Within r²SCAN, a Be_Mg center in wurtzite magnesium telluride (P63mc) (4.17% Be doping) is found to have a calculated largest energy gap near the Fermi level of 3.140 eV and a calculated E_LUMO − E_HOMO of 3.140 eV. Experiment gives undoped MgTe (β, wurtzite, P63mc) a band gap of 3.49 eV (direct).

alpha-copper(II) orthovanadate was studied in GW (G0W0@r2SCAN), where its calculated largest energy gap near the Fermi level equals 2.508 eV and its calculated E_LUMO − E_HOMO equals 2.508 eV. Experiment gives it a band gap of 2.18 eV (powder, diffuse reflectance).

Within HSE, a 2D sheet of MgCaP2Se6 is found to have a calculated largest energy gap near the Fermi level of 3.100 eV and a calculated E_LUMO − E_HOMO of 3.100 eV.

Within LDA, IrGeSe (P-1) is found to have a calculated largest energy gap near the Fermi level of 0.760 eV and a calculated E_LUMO − E_HOMO of 0.760 eV.

Within HSE, MnRb2Se2 (Ibam) (remark: not the ground state) is found to have a calculated largest energy gap near the Fermi level of 2.574 eV, a calculated E_LUMO − E_HOMO of 2.574 eV and a largest atomic spin magnetic moment of 4.466 Bohr magnetons.

Within PBEsol+D3, an Al_Sn center in SnS2 (stannic sulfide) (I-42d) (sublattice concentration 1/10) is found to have a calculated largest energy gap near the Fermi level of 1.958 eV and a calculated E_LUMO − E_HOMO of 0.000 eV. As measured, undoped SnS2 (P-3m1) has a band gap of 2.34 eV (indirect absorption edge at 5-300 K).

A Cd_i^0 center in Cd3AgPS6 (Cc) (44-atom simulation cell) was studied in HSE, where its calculated largest energy gap near the Fermi level equals 1.711 eV and its calculated E_LUMO − E_HOMO equals 1.711 eV.

Within HSE, a Sn_Sb center (site 2 of 2) in Al3Ga2P3Sb2 (Cm) (sublattice concentration 1/6) is found to have a calculated largest energy gap near the Fermi level of 0.625 eV and a calculated E_LUMO − E_HOMO of 0.000 eV.

A S_Se^0 center (site 2 of 2) in Ge6S3Se2Te (Cm) (36-atom simulation cell) was studied in CAM-B3LYP, where its calculated largest energy gap near the Fermi level equals 3.012 eV and its calculated E_LUMO − E_HOMO equals 3.012 eV.

A Vac_Te^0 center (site 1 of 2) in Pb3SSeTe (P3m1) (36-atom simulation cell) was studied in N12-SX, where its calculated largest energy gap near the Fermi level equals 0.738 eV and its calculated E_LUMO − E_HOMO equals 0.738 eV.

Ba3Y4O9 (R3) was studied in DD-r2SCANH, where its calculated largest energy gap near the Fermi level equals 5.822 eV and its calculated E_LUMO − E_HOMO equals 5.822 eV. Experimentally, Ba3Y4O9 (R3) has a band gap of 5.59 eV (powder, diffuse reflectance).

A neutral Br vacancy (site 2 of 3) in Sr4BiBr5 (C2/m) (30-atom cell) was studied in HSE, where its calculated largest energy gap near the Fermi level equals 0.782 eV, its calculated E_LUMO − E_HOMO equals 0.782 eV, its total spin moment per cell equals 1 Bohr magnetons and its largest atomic spin magnetic moment equals 0.034 Bohr magnetons.

A Mg_Sn center in chalcopyrite zinc tin diphosphide (I-42d) (sublattice concentration 1/10) was studied in HSE, where its calculated largest energy gap near the Fermi level equals 1.637 eV and its calculated E_LUMO − E_HOMO equals 0.000 eV. Experiment gives undoped ZnSnP2 (I-42d) a band gap of 1.45 eV (298 K).

Within r2SCAN+D3(BJ), an I_Te center (site 5 of 5) in Bi2Sb2STe5 (Cm) (sublattice concentration 1/15) is found to have a calculated largest energy gap near the Fermi level of 0.509 eV and a calculated E_LUMO − E_HOMO of 0.000 eV.

A Se_S center (site 1 of 3) in Cu2AgPS4 (Pmn21) (sublattice concentration 1/16) was studied in HSE, where its calculated largest energy gap near the Fermi level equals 2.309 eV and its calculated E_LUMO − E_HOMO equals 2.309 eV.

Within CAM-B3LYP, a Li_Ag center in Ag2SeO4 (silver(I) selenate) (Fddd) (sublattice concentration 1/8) is found to have a calculated largest energy gap near the Fermi level of 5.411 eV and a calculated E_LUMO − E_HOMO of 5.411 eV.

Si7C4Ge3 (R3) was studied in vdW-DF, where its calculated largest energy gap near the Fermi level equals 0.839 eV and its calculated E_LUMO − E_HOMO equals 0.839 eV.

Within r²SCAN, MnZnCa3O6 (R-3c) (remark: not the ground state) is found to have a calculated largest energy gap near the Fermi level of 2.699 eV and a calculated E_LUMO − E_HOMO of 2.699 eV.

An As_O center (site 7 of 8) in Nb3AgO8 (Cm) (sublattice concentration 1/24) was studied in optB86b-vdW, where its calculated largest energy gap near the Fermi level equals 1.031 eV and its calculated E_LUMO − E_HOMO equals 0.000 eV.

A Cl_S center (site 5 of 6) in ZnHg3Cd2S6 (P3m1) (sublattice concentration 1/24) was studied in HSE, where its calculated largest energy gap near the Fermi level equals 0.958 eV and its calculated E_LUMO − E_HOMO equals 0.000 eV.

A neutral Li interstitial in In2GaAl2As5 (Imm2) (30-atom cell) was studied in HSE, where its calculated largest energy gap near the Fermi level equals 1.271 eV and its calculated E_LUMO − E_HOMO equals 0.000 eV.

Within HSE, MgCa2O3 (P-3m1) is found to have a calculated largest energy gap near the Fermi level of 5.731 eV and a calculated E_LUMO − E_HOMO of 5.731 eV.

Within HISS, a neutral S vacancy (site 2 of 5) in MgZn5S5Se (Pm) (24-atom cell) is found to have a calculated largest energy gap near the Fermi level of 2.363 eV and a calculated E_LUMO − E_HOMO of 2.363 eV.

Within r2SCAN+D3(BJ)-ATM, a Sn_V center in VSr2N3 (C2/c) (sublattice concentration 1/4) is found to have a calculated largest energy gap near the Fermi level of 1.798 eV and a calculated E_LUMO − E_HOMO of 0.000 eV.

Mo substituting for Ge in half-Heusler TiPtGe (F-43m) (1 in 8) was studied in r²SCAN, where its calculated largest energy gap near the Fermi level equals 0.565 eV and its calculated E_LUMO − E_HOMO equals 0.565 eV.

Within r2SCAN+D4, an In_Ga center (site 1 of 4) in Al4Ga4NP7 (P1) (sublattice concentration 1/8) is found to have a calculated largest energy gap near the Fermi level of 0.529 eV and a calculated E_LUMO − E_HOMO of 0.529 eV.

Within RS-DDH, a Vac_O^0 center in YSO (Cmce) (36-atom simulation cell) is found to have a calculated largest energy gap near the Fermi level of 1.435 eV and a calculated E_LUMO − E_HOMO of 1.435 eV.

Within HSE, SiGe3N4O2 (P1) is found to have a calculated largest energy gap near the Fermi level of 4.965 eV and a calculated E_LUMO − E_HOMO of 4.965 eV.

Within GW (G0W0@r2SCAN), tetragonal barium molybdate(VI) is found to have a calculated largest energy gap near the Fermi level of 6.630 eV and a calculated E_LUMO − E_HOMO of 6.630 eV. When BaMoO4 (I41/a) is measured, the optical gap is 4.47 eV (scheelite, powder, ball-milled 30 min at 850 rpm, crystallite size 27 nm, UV-Vis absorption).

Within HSE, a Pb_Sn center in SnTl2MgTe4 (I-42m) (sublattice concentration 1/4) is found to have a calculated largest energy gap near the Fermi level of 0.789 eV and a calculated E_LUMO − E_HOMO of 0.789 eV.

An Yb_Si center (site 1 of 2) in keatite (silicon(IV) oxide) (sublattice concentration 1/12) was studied in HSE (remark: doubtful), where its calculated largest energy gap near the Fermi level equals 4.333 eV. In the lab, undoped SiO2 (quartz, P3121) shows a band gap of 9.0 eV (approximate).

Rb2HfF6 (P-3m1) was studied in LDA, where its calculated largest energy gap near the Fermi level equals 7.076 eV and its calculated E_LUMO − E_HOMO equals 7.076 eV.